When Hg_Na in Na2ZnSn2S6 (space group Fdd2, orthorhombic) (substituted fraction x = 1/8) is calculated with r²SCAN, the theoretical largest energy gap near the Fermi level is 1.186 eV and the theoretical highest occupied to lowest unoccupied eigenvalue gap is 0.242 eV. As measured, undoped Na2ZnSn2S6 (orthorhombic, Fdd2) has a band gap of 2.71 eV. When the (010) surface of BiNbO4 (space group C2/c) (5.6 Å film) is calculated with HSE06, the theoretical smallest direct gap is 4.251 eV. In experiments on BiNbO4 (P-1), the optical gap is 3.36 eV (at an unstated temperature, by diffuse reflectance, on a polycrystal). When the (111) surface of Ti6In2N (space group Fm-3m) (9.5 Å film) is calculated with HSE06 (remark: doubtful: it includes the strain energy of another functional's geometry), the surface energy per unit area is 1.75 J/m^2. When Zr2VSe6 (space group R-3, rhombohedral) is calculated with rVV10, the DOS within ~0.2 eV of EF is 0.568 states/eV per atom, the spin polarisation near the Fermi level is 80.16 %, the G_VRH is 20.38 GPa, the VRH-averaged elastic modulus E is 51.76 GPa, the C11 is 96.67 GPa and the C12 is 24.98 GPa. We ran optPBE-vdW on UBN(100) (space group Cmcm, orthorhombic) (thickness t = 3.5 Å) and found that its DOS within ~0.2 eV of EF is 2.754 states/eV per atom. When MnCoFe6Ni16 (space group Cmmm, orthorhombic) is calculated with PET-OMat-S (machine-learned potential), the bulk modulus is 172 GPa. We ran HSE06 on Au4Ag2CdSn2 (space group Cm, monoclinic) and found that its DOS within ~0.4 eV of EF is 0.265 states/eV per atom. We ran MS1 on Cs substituting for Ba in Ba2IrO4 (space group I4/mmm) (25% Cs) and found that its DOS within ~0.4 eV of EF is 0.563 states/eV per atom.